First-principles data

1. trigonal BaTaCoO₆ (P312, No. 149), fixed BaTaRhO₆ cell: PBEsol net magnetization 0.2 μB per atom
2. tetragonal Ba₃Co₂O₆ (I4/mmm, No. 139): OFR2 net magnetization 0.6 μB per atom
3. tetragonal HfCo₂Sn (P4/mmm, No. 123): PBEsol net magnetization 0.3 μB per atom; vs lab value: HfCo2Sn (Fm-3m): net moment 0.502 μB/atom (or 2.15 when corrected for impurity phases, extrapolated to 0 K, by SQUID magnetometry, on an arc-melted, annealed sample)
4. monoclinic MgCrF₅ (C2/c, No. 15), fixed MnCrF₅ cell: AK13 net magnetization 0.4 μB per atom
5. trigonal CaFeTeO₆ (P312, No. 149), uud state: PBEsol net magnetization 0.1 μB per atom
6. tetragonal Y₂Co₄Si₃P (P4mm, No. 99), opposite spins on successive (101) layers: HSE06 (remark: doubtful: a missing or small moment may come from starting with too little spin, or none) net magnetization 0.0 μB per atom
7. orthorhombic U₃O₈ (Cmmm, No. 65): HISS net magnetization 0.2 μB per atom
8. α-MnMoO4-type CrVO4 (C2/m), at 4.5 GPa: EV93 net magnetization 0.5 μB per atom
9. tetragonal CaCrCoC₂ (I4̄m2, No. 119), parallel spin configuration: rVV10 (remark: doubtful) net magnetization 0.1 μB per atom
10. Tm3PbB (Pm-3m), on the lattice of Tm3PbC: r2SCAN net magnetization 1.1 μB per atom
11. rhombohedral RbPrS₂ (R3̄m, No. 166), +1.5% (0001) biaxial strain: PBEsol net magnetization 0.5 μB per atom
12. W2Fe3Si (P63/mmc), spins parallel: HSE06 net magnetization 1.3 μB per atom